HSE predicts that CsSr₂SbO₅ (#71) has a volume per atom of 17 Å3/atom.

r²SCAN predicts that CuCoAl (P-62m) has a volume per atom of 12 Å3/atom.

GGA-PBEsol predicts that MgHgPb2S2Se2 (P2/m) has a volume per atom of 24 Å3/atom.

PET-OMat-S (machine-learned potential) predicts that AuO (#88) has a volume per atom of 15 Å3/atom.

HSE gives MgZn3Ag2F10 (Cm) a volume per atom of 13 Å3/atom.

r²SCAN predicts that BaCuCrS3 (P21/m) has a volume per atom of 21 Å3/atom.

LDA gives TiSi (#65) (remark: doubtful: a label or description may not fit the structure that was computed) a volume per atom of 14 Å3/atom.

r²SCAN-L gives zinc-blende SnC a volume per atom of 16 Å3/atom.

r²SCAN predicts that Al₃GaB₈ (#69) has a volume per atom of 9 Å3/atom.

MACE-MPA-0 (machine-learned potential) predicts that NiAg₂Cu₄ (#8) has a volume per atom of 14 Å3/atom.

GGA-PBEsol predicts that InAl₅As₆ (#5) has a volume per atom of 24 Å3/atom.

r²SCAN gives Mg₂Ga₄SnGeN₈ (#38) a volume per atom of 12 Å3/atom.

r²SCAN+D3(BJ) gives HfTiZrS₃Se₃ (#146) a volume per atom of 23 Å3/atom.

GGA-PBEsol gives SrNiSn3 (I4mm) a volume per atom of 24 Å3/atom. In experiments on SrNiSn3 (I4mm), the volume is 24.44 Å³/atom (diffraction).

r²SCAN gives Co₄Pd (#166) a volume per atom of 12 Å3/atom.

MACE-MPA-0 (machine-learned potential) gives Y₂AlCo₃ (#166) a volume per atom of 16 Å3/atom.

r²SCAN gives La4Se3S (Pm-3m) a volume per atom of 28 Å3/atom.

LDA predicts that BaCaSb (#129) has a volume per atom of 34 Å3/atom.

rigid-ion Morse (force field) predicts that LiNbO3-type ZnSnO3 (R3c) has a volume per atom of 11 Å3/atom.

GGA-PBEsol predicts that TaRu₂Ge (#139) has a volume per atom of 14 Å3/atom.

MACE-MPA-0 (machine-learned potential) predicts that Fe₃Ni₄Ga (#69) has a volume per atom of 12 Å3/atom.

r²SCAN gives AgSn₂Se₃ (#71) a volume per atom of 24 Å3/atom.

r²SCAN predicts that AgAl₃In₂Se₈ (#81) has a volume per atom of 27 Å3/atom.

WC gives Mg3HgTe4 (P-43m) a volume per atom of 34 Å3/atom.